DFT results

Q: What does rVV10 give for C5H3BrN2Te2 (space group P1) (at 4 GPa)?
A: The cell volume per atom is 13.9 Å3/atom.

Task: estimate the PBEsol result for In3Pd2 (space group P-3m1, #164).
Answer: cell volume per atom 19.6 Å3/atom

Task: estimate the r2SCAN result for In4N2PSb (space group Amm2, #38).
Answer: cell volume per atom 22.1 Å3/atom

Task: estimate the r²SCAN+D3(BJ) result for Ta2Re2S5Te3 (space group P3m1).
Answer: cell volume per atom 20.7 Å3/atom

Q: What does r2SCAN give for GeIn2Te4 (space group I-4m2, #119)?
A: The cell volume per atom is 30.6 Å3/atom.

Task: estimate the r2SCAN result for Al5CoCu3Ni (space group Cm, #8).
Answer: cell volume per atom 13.1 Å3/atom

Q: What does r²SCAN+rVV10 give for Pb2SeS (space group P4/mmm)?
A: The cell volume per atom is 27.6 Å3/atom.

Task: estimate the WC result for CoNi2Zn (space group P4/mmm, #123).
Answer: cell volume per atom 11.0 Å3/atom

Q: What does PBEsol give for NbNi2Ti3 (space group P4/mmm, #123)?
A: The cell volume per atom is 14.3 Å3/atom.

Task: estimate the PBEsol result for MnCoNi4 (space group Pmmm).
Answer: cell volume per atom 10.5 Å3/atom

Q: What does MACE-MPA-0 (machine-learned potential) give for Co2Si (space group Fm-3m, #225)?
A: The cell volume per atom is 12.3 Å3/atom.
Experimentally, Co2Si (Pnma) has a volume of 10.89 Å³/atom (diffraction).

Q: What does rVV10 give for C12H4Br4O2 (space group P21/c, #14) (under 2 GPa)?
A: The cell volume per atom is 13.0 Å3/atom.
In experiments on C12H4Br4O2 (P21/c) at ambient pressure, the volume is 14.55 Å³/atom (100 K, diffraction).

Q: What does PBEsol give for ordered Mg0.75Cd0.25O (space group Pmmm, #47)?
A: The cell volume per atom is 10.4 Å3/atom.

Q: What does PBEsol give for MgO8Pd4 (space group R-3m, #166)?
A: The cell volume per atom is 12.4 Å3/atom.

Q: What does r2SCAN give for Al3Co2 (space group I4/mmm, #139) (under 3 GPa)?
A: The cell volume per atom is 11.9 Å3/atom.

Q: What does HSEsol give for Al9Y3N2 (space group P-3m1)?
A: The cell volume per atom is 18.1 Å3/atom.